Computed values

With r2SCAN+rVV10, we obtain for MoCo intermetallic (P4/mmm) an average DOS within approximately ±0.2 eV of the Fermi level of 0.561 states/eV per atom and an average Fermi velocity of 5.970 10⁵ m/s.

With HSE06, we obtain for ordered ZnS0.8Te0.2 (P3m1) (-3% uniaxial deformation along [1-100]) a cell volume per atom of 21.4 A^3/atom.

Calculations on As2CaSi (I-42d) with PBEsol yield a hole effective mass mh* harmonically averaged over directions of 0.246 m_0.

With PBEsol+DMFT, we obtain for the cobalt gallium germanide Co2GaGe2 (P-3m1) a maximum dynamically screened moment of a d shell in the paramagnetic state of 0.075 Bohr magnetons, a maximum instantaneous local moment of a d shell of 1.344 Bohr magnetons and a QP mass enhancement of 1.272.

Calculations on AlB2GaN4 (Amm2) ((001) plane strained biaxially by -1.5%) with r2SCAN yield an a of 2.771 angstrom, a b-axis length of 5.536 angstrom, a c-axis length of 8.427 angstrom, a volumetric mass density of 4.480 g/cm3, a ⟨dNN⟩ of 1.683 angstrom and a shortest Ga–neighbor distance in the first coordination shell of 1.879 angstrom.

With vdW-DF3-opt2, we obtain for rhombohedral Se (R-3) a cell volume per atom of 26.0 A^3/atom. When it is measured, the volume is 27.51 Å³/atom (diffraction).

With PBEsol, we obtain for zinc-blende Si0.5Ge0.5 (+0.5% uniaxial deformation along [110]) a cell volume per atom of 21.3 A^3/atom.

With r2SCAN, we obtain for ordered Sc0.5Ga0.5N (P3m1) (-4.5% uniaxial deformation along [1-100], cell otherwise fixed) a lowest zone-center optical phonon frequency (negative if imaginary) of 137.0 cm⁻¹.

Calculations on TiNbNi2Zn2 intermetallic (P-3m1) with HSE06 yield an E_form of -0.25 eV atom⁻¹.

Calculations on the titanium lead boride Ti3PbB (Pm-3m) with PBEsol yield a lowest zone-center optical phonon frequency (negative if imaginary) of 134.7 cm⁻¹.

With PBEsol+D3(BJ), we obtain for C3IN (P2_1/m) (fixed C3BrN cell) (remark: doubtful: it relaxed to a cell whose proportions differ from the given one's by over 8%) a lowest zone-center optical phonon frequency (negative if imaginary) of 51.66 cm⁻¹.

Calculations on ordered Sn0.9Si0.1 (R3m) (+3% biaxial strain parallel to (0001), zero out-of-plane strain) with r2SCAN (remark: without LO-TO splitting) yield an ω_max(Γ) of 309 cm⁻¹.